Simulation summary

When AgPS₃ in C2/m is calculated with r2SCAN, the electronic dielectric permittivity εel (r2SCAN meta-GGA) is 6.31.
When CdSr₂As₂ in Cmc2₁ is calculated with optB86b-vdW, the volume is 28.4 Å³/atom. Measurements on CdSr2As2 (Cmc21) find a volume of 28.52 Å³/atom (150 K, diffraction).
We ran r2SCAN on the (101) surface of MnCoAl2 in I4/mmm and found that its E_vac − EF is 3.83 eV.
We ran r²SCAN+DMFT at 600 K with a fixed double counting on Ga₃Fe₅Si₂ in Cmcm (double counting: fixed, kelvin: 600) and found that its share of the density of states projected onto magnetic ions at the poorer gap edge in dynamical mean-field theory (0 if there is no gap or a wide band sets it) is 0.00 %.
We ran r²SCAN+rVV10 on MgScAlO4 in P2/m and found that its K0 is 182 GPa. Measurements on MgScAlO4 (rhombohedral YbFe2O4-type layered, R-3m) find a bulk modulus of 143 GPa (300 K, high-pressure synchrotron powder XRD).
We ran r²SCAN+rVV10 on olivine-type Mg2SiS4 in Pnma and found that its single-particle level of the hole polaron measured from the VBM is 0.73 eV and its hole self-trapping energy is 0.052 eV.
When the point defect Bᵢ in InTe₅ in Cm is calculated with r²SCAN+rVV10 (remark: with the framework broken), the interstitial boron binding energy is -0.53 eV.
When the (3-1-21) surface plane of Cu₂La₃ in R-3 is calculated with r2SCAN, the E_vac − EF is 3.02 eV.
When Ag₅Ba₆ in Immm is calculated with r2SCAN, the G is 10 GPa and the elastic modulus is 26 GPa.
When the (10-1) surface plane of lithium trititanate in P2₁/m is calculated with r2SCAN, the E_surf is 0.81 J/m².
We ran an estimate of Ce³⁺'s light (r²SCAN+U ΔSCF and a learned potential's force constants) on δ-strontium metasilicate and found that its estimated ΔE_Stokes(Ce³⁺) is 0.23 eV and its est. emission FWHM per band (Ce³⁺ doublet, 300 K) is 197 meV.
We ran the study of adsorption in BEEF-vdW (on RPBE's structures) on the (10-10) surface plane of Ta₉Ni₂S₆ in P-62m and found that its BEEF-vdW ensemble uncertainty in the H adsorption energy is 0.12 eV.